DFT results

Q: What does r²SCAN give for quicklime (CaO) (F$\bar{4}$3m, cubic)?
A: The volume is 17.9 Å³/atom.
In the lab, CaO (Fm-3m) shows a volume of 13.95 Å³/atom (298 K, diffraction).

Q: What does MACE-MPA-0 (machine-learned potential) give for LuPd$_2$Sn (Fm$\bar{3}$m, cubic) (shear strain of +0.75% between the [001] and [110] directions)?
A: The energy relative to the unstrained cell is 0.162 meV/atom and the shear stress is 0.366 GPa.

Q: What does DFT-LDA give for Bi$_4$GeSTe$_6$ (P$\bar{3}$m1, trigonal)?
A: The lowest optical phonon at the zone centre (negative if imaginary) is 18.80 cm⁻¹.

Task: estimate the SOGGA result for Ruddlesden-Popper Ba$_2$O$_4$Zr (I4/mmm, tetragonal) (12 GPa) (remark: without LO-TO splitting).
Answer: highest zone-center phonon frequency 631 cm-1

Task: estimate the GGA-PBEsol result for CdSe$_5$Sn$_4$ (I4, tetragonal) (keeping the Sn$_4$GeSe$_5$ lattice).
Answer: mean distance to the nearest neighbour 2.879 Å and mean distance from the Cd site to its 5 nearest neighbours 2.864 Å

Task: estimate the PET-OMAD-S (machine-learned potential) result for IrSnTe$_4$ (C2/m, monoclinic) (remark: without LO-TO splitting).
Answer: highest zone-center phonon frequency 164 cm-1

Task: estimate the PBEsol+D3(BJ) result for ordered Cs$_{0.25}$Rb$_{0.5}$K$_{0.25}$H (P4/mmm, tetragonal).
Answer: lowest optical phonon at the zone centre (negative if imaginary) 35.89 cm⁻¹

Task: estimate the r²SCAN result for zinc selenide (ZnSe) (R3m, rhombohedral) (keeping the ZnS lattice) (remark: without LO-TO splitting).
Answer: highest zone-center phonon frequency 291 cm-1
Experimentally, unstrained ZnSe (zinc blende, F-43m) has a highest zone-centre phonon of 205 cm⁻¹ (powder, 300 K, Raman scattering).